Calculated properties

Formula; Space group; System; Theory; Result; experiment
ScGaO₃; P6₃cm; -; an independent-particle absorption spectrum (r²SCAN, shifted to HSE06's gap); "calculated optical absorption edge minus bandgap 0.23 eV; 589 nm birefringence 0.021; n at 589 nm 2.00"; -
BaGa2SiS6; P1; -; an independent-particle absorption spectrum (r²SCAN, shifted to HSE06's gap); "calculated optical absorption edge minus bandgap 0.47 eV; 589 nm birefringence 0.050; n at 589 nm 2.36"; -
Ta₂O₅; Pmmn; -; an independent-particle absorption spectrum (r²SCAN, shifted to HSE06's gap); "calculated optical absorption edge minus bandgap 0.93 eV; 589 nm birefringence 0.291; n at 589 nm 2.14"; Ta2O5 (phase not stated): refractive index 2.24 (single crystal, at 514.5 nm)
TiV₂O₄; Fd3̄m; gap: HSE06, wavelength: 589, thickness: 50; an independent-particle absorption spectrum (r²SCAN+U, shifted to HSE06's gap); "calculated optical absorption edge minus bandgap 0.11 eV; n at 589 nm 2.99; 589 nm birefringence 0.122"; -
O-form P₂O₅; -; -; an independent-particle absorption spectrum (r²SCAN, shifted to HSE06's gap); "calculated optical absorption edge minus bandgap 0.38 eV; 589 nm birefringence 0.048; n at 589 nm 1.58"; size of the birefringence 0.044 (orthorhombic (metastable)), refractive index 1.589 (O-form, orthorhombic, at 589 nm, greatest principal value)
In₄Se₃; Pnnm; -; an independent-particle absorption spectrum (r²SCAN, shifted to r²SCAN+rVV10's gap); calculated optical absorption edge minus bandgap 0.10 eV; -
CdZnGe₂P₄; I4̄; gap: HSE06, wavelength: 589, thickness: 500; an independent-particle absorption spectrum (r²SCAN+rVV10, shifted to HSE06's gap); "calculated optical absorption edge minus bandgap 0.18 eV; n at 589 nm 3.71; 589 nm birefringence 0.073"; -
Ga₂TeS; P3m1; -; an independent-particle absorption spectrum (r²SCAN, shifted to HSE06's gap); "calculated optical absorption edge minus bandgap 1.09 eV; 589 nm birefringence 0.114; n at 589 nm 3.08"; -
SrTiO₃; Amm2; -; an independent-particle absorption spectrum (r²SCAN, shifted to HSE06's gap); "calculated optical absorption edge minus bandgap 0.49 eV; 589 nm birefringence 0.020; n at 589 nm 2.29"; "SrTiO3 (Pm-3m): refractive index 2.409 (single crystal, at 589 nm); SrTiO3 (phase not stated): size of the birefringence 0.0024 (single crystal, fully 18O-substituted, approximate low-temperature maximum, under 1.40 kV/cm along [110], rotating analyzer)"
Ag2CdSiTe3S; Cm; -; an independent-particle absorption spectrum (r²SCAN, shifted to HSE06's gap); "calculated optical absorption edge minus bandgap 0.29 eV; 589 nm birefringence 0.260; n at 589 nm 3.20"; -
Bi₂(SO₄)₃; R3̄; -; an independent-particle absorption spectrum (r²SCAN, shifted to HSE06's gap); "calculated optical absorption edge minus bandgap 0.07 eV; 589 nm birefringence 0.013; n at 589 nm 1.69"; -
Sc₂(SeO₃)₂(SeO₄); P2₁/c; gap: own, wavelength: 266, thickness: 500; r2SCAN meta-GGA; "calculated optical absorption edge minus bandgap 0.09 eV; calculated Kane energy at the minimum direct band gap 0.03 eV; n at 266 nm 2.04; 266 nm birefringence 0.226"; -
Fe₂O₂(TeO₃); P2₁/c; gap: own, wavelength: 413, thickness: 200; r²SCAN+U; "calculated optical absorption edge minus bandgap 0.13 eV; calculated Kane energy at the minimum direct band gap 0.06 eV; n at 413 nm 2.88; 413 nm birefringence 0.441"; -
kesterite Cu2ZnGeS4; I-4; gap: own, wavelength: 589, thickness: 500; r2SCAN meta-GGA; "calculated optical absorption edge minus bandgap 0.09 eV; calculated Kane energy at the minimum direct band gap 1.32 eV; n at 589 nm 3.07; 589 nm birefringence 0.057"; refractive index 2.65 (at 886 nm, variable-angle spectroscopic ellipsometry)
CsMnH3; P63/mmc; -; an independent-particle absorption spectrum (r²SCAN, shifted to HSE06's gap); "calculated optical absorption edge minus bandgap 0.28 eV; 589 nm birefringence 0.278; n at 589 nm 2.02"; -
Ba₃SiO₅; I4/mcm; -; an independent-particle absorption spectrum (r²SCAN, shifted to HSE06's gap); "calculated optical absorption edge minus bandgap 0.54 eV; 589 nm birefringence 0.010; n at 589 nm 1.87"; -
Ga₂GeTe; I4̄2d; gap: HSE06, wavelength: 589, thickness: 500; an independent-particle absorption spectrum (r²SCAN, shifted to HSE06's gap); "calculated optical absorption edge minus bandgap 0.10 eV; n at 589 nm 4.77; 589 nm birefringence 0.024"; -
CaSnI₄; C2/m; gap: HSE06, wavelength: 248, thickness: 500; an independent-particle absorption spectrum (r²SCAN, shifted to HSE06's gap); "calculated optical absorption edge minus bandgap 0.19 eV; n at 248 nm 2.67; 248 nm birefringence 0.721"; -
RbMo₃Cl₇; C2/c; -; r²SCAN+U+rVV10; calculated optical absorption edge minus bandgap 0.00 eV; -
AgIn₃Sb₂Te₂; P4̄m2; -; an independent-particle absorption spectrum (r²SCAN, shifted to HSE06's gap); "calculated optical absorption edge minus bandgap 0.09 eV; 589 nm birefringence 0.066; n at 589 nm 3.85"; -
CuNpSe₂; P2₁/c; -; an independent-particle absorption spectrum (r²SCAN, shifted to HSE06's gap); "calculated optical absorption edge minus bandgap 0.30 eV; 589 nm birefringence 0.432; n at 589 nm 3.71"; -
CdZn2Te3; Cc; gap: own, wavelength: 589, thickness: 500; r2SCAN meta-GGA; "calculated optical absorption edge minus bandgap 0.04 eV; calculated Kane energy at the minimum direct band gap 13.98 eV; n at 589 nm 3.11; 589 nm birefringence 0.013"; -
KGa₃; I4̄m2; -; an independent-particle absorption spectrum (r²SCAN+rVV10, shifted to HSE06's gap); "calculated optical absorption edge minus bandgap 0.11 eV; 589 nm birefringence 1.904; n at 589 nm 5.09"; -
CaSn₂O₅; Pbam; -; an independent-particle absorption spectrum (r²SCAN, shifted to HSE06's gap); "calculated optical absorption edge minus bandgap 0.26 eV; 589 nm birefringence 0.070; n at 589 nm 1.90"; -